First-principles data

Task: estimate the PET-OMAD-S (machine-learned potential) result for lithium peroxide [P6̄m2] (at 12 GPa).
Answer: mean atomic volume 7 Å^3/atom
Measurements on LiO (P63/mmc) at ambient pressure find a volume of 8.37 Å³/atom (diffraction).

Task: estimate the BLYP result for Sc₃Ni₂Hg [P4/mmm].
Answer: mean atomic volume 18 Å^3/atom

Q: What does PET-OMat-S (machine-learned potential) give for TiGe₃O₈ [C2/m]?
A: The mean atomic volume is 10 Å^3/atom.

Task: estimate the r2SCAN+SOC result for Ag4H3F [I4/mmm].
Answer: mean atomic volume 12 Å^3/atom

Task: estimate the DFT (PBEsol) result for ScRhGa₅ [P4/mmm].
Answer: mean atomic volume 17 Å^3/atom

Task: estimate the WC result for HfPd [Cmcm].
Answer: mean atomic volume 18 Å^3/atom

Q: What does DFT-LDA give for PdAuZn [I4mm] (+0.75% biaxial strain in the (001) plane)?
A: The mean atomic volume is 15 Å^3/atom.

Q: What does PET-OMat-S (machine-learned potential) give for NbTiCN [R3m]?
A: The mean atomic volume is 11 Å^3/atom.

Task: estimate the PET-OMat-S (machine-learned potential) result for Ba₂P [Pnnm].
Answer: mean atomic volume 46 Å^3/atom

Q: What does PET-OMat-S (machine-learned potential) give for Mg3HfTi2Zr3Pd3 [Cmm2]?
A: The mean atomic volume is 19 Å^3/atom.

Task: estimate the PET-OMAD-S (machine-learned potential) result for InTeS [Cmcm] (at 1.5 GPa).
Answer: mean atomic volume 25 Å^3/atom

Q: What does DFT-LDA give for TeSe₂ [C2/m] (-1.5% biaxial strain in the (100) plane)?
A: The mean atomic volume is 31 Å^3/atom.

Task: estimate the r2SCAN+D3(BJ)-ATM result for WAl [P4/nmm].
Answer: mean atomic volume 15 Å^3/atom

Task: estimate the SCAN result for AgYSn2 [P4/mmm].
Answer: mean atomic volume 23 Å^3/atom

Task: estimate the HSE06 hybrid DFT result for Li₂MgBr₃Cl [Amm2].
Answer: mean atomic volume 23 Å^3/atom

Q: What does HSE06 hybrid DFT give for YAg5 [F-43m]?
A: The mean atomic volume is 20 Å^3/atom.